Calculated properties

* HfCdMgGeO6 (R3): DFT-PBE (remark: doubtful: it includes the strain energy of another functional's geometry) E_f -2.27 eV/atom
* ScAg3F2Cl4 (I4/mmm): DFT-r2SCAN E_f -1.60 eV/atom
* Co6HfGe4Si2 (P-6m2): DFT-PBEsol E_f -0.49 eV/atom
* α-lithium aluminate (R-3m): DFT (LDA) E_f -3.04 eV/atom; vs experimental value: LiAlO2 (P41212): formation enthalpy -1190 kJ/mol (298 K, Kubaschewski's thermochemical tables)
* AgGaTe2 (P-421m): PET-OMat-S (machine-learned potential) E_f -0.09 eV/atom; vs experimental value: AgGaTe2 (I-42d): formation enthalpy -140.2 kJ/mol
* CdZr3 (Pm-3m): DFT-PBE E_f -0.08 eV/atom
* AlGa2LuS6 (R3): DFT-PBE E_f -0.96 eV/atom
* Ga4NSb3 (Amm2): DFT-PBE E_f 0.08 eV/atom